Simulation summary

At the r2SCAN level, YLaCl6 (P-6) (+2% biaxial strain in the (0001) plane) shows an average volume per atom of 25.9 Å³/atom.
At the PBE level, BaSrSnTiO6 (Pmm2) shows an average volume per atom of 13.6 Å³/atom.
At the CHGNet 0.3.0 (machine-learned potential) level, tetragonal Hf4TiN5 (I4/mmm, tetragonal) (biaxially strained by -0.5% in the (001) plane) shows an average volume per atom of 11.3 Å³/atom.
At the SevenNet-l3i5 (machine-learned potential) level, tetragonal HoPtBi (P42/mmc, tetragonal) shows an average volume per atom of 26.4 Å³/atom.
According to PBE, GeSi3O8 (C2) has an average volume per atom of 14.6 Å³/atom.
At the PET-OMAD-S (machine-learned potential) level, W2Si3C5 (I-4m2) (-1% biaxial strain in the (001) plane) shows an average volume per atom of 11.2 Å³/atom.
At the PBE+D3(BJ) level, orthorhombic Te (Cmmm, orthorhombic) shows an average volume per atom of 31.2 Å³/atom. Experiment gives Te (P3121) a volume of 33.94 Å³/atom (diffraction).
According to LDA, Se (P3121) (at 1.5 GPa) has an average volume per atom of 22.8 Å³/atom. Measurements on Se (P3121) at ambient pressure find a volume of 27.26 Å³/atom (diffraction).
At the LDA level, trigonal Co2Ag3Cu11 (P3m1, trigonal) shows an average volume per atom of 12.0 Å³/atom.
At the PBEsol level, monoclinic ScInAl4N6 (Cm, monoclinic) shows an average volume per atom of 11.7 Å³/atom.
At the r2SCAN level, orthorhombic HfWSi4 (Cmmm, orthorhombic) shows an average volume per atom of 14.6 Å³/atom.
At the PBE level, orthorhombic LiAuS (Fddd, orthorhombic) (biaxially strained by +2% in the (100) plane) shows an average volume per atom of 19.8 Å³/atom. Measurements on unstrained LiAuS (Fddd) find a volume of 18.69 Å³/atom (153 K, diffraction).
At the SevenNet-l3i5 (machine-learned potential) level, wurtzite HgTe (biaxially strained by -1.2% in the (11-20) plane) shows an average volume per atom of 36.6 Å³/atom. Experiment gives unstrained HgTe (F-43m) a volume of 34.01 Å³/atom (diffraction).
According to GFN1-xTB (tight binding), GeSi3 (Pmm2) has an average volume per atom of 22.5 Å³/atom.
At the PET-MAD-S 1.6+D3(BJ) (machine-learned potential) level, tetragonal LaTaO4 (P-4m2, tetragonal) shows an average volume per atom of 12.3 Å³/atom. Experimentally, LaTaO4 (Cmc21) has a volume of 13.61 Å³/atom (diffraction).
At the PBEsol level, monoclinic GeSiO4 (P21, monoclinic) shows an average volume per atom of 14.8 Å³/atom.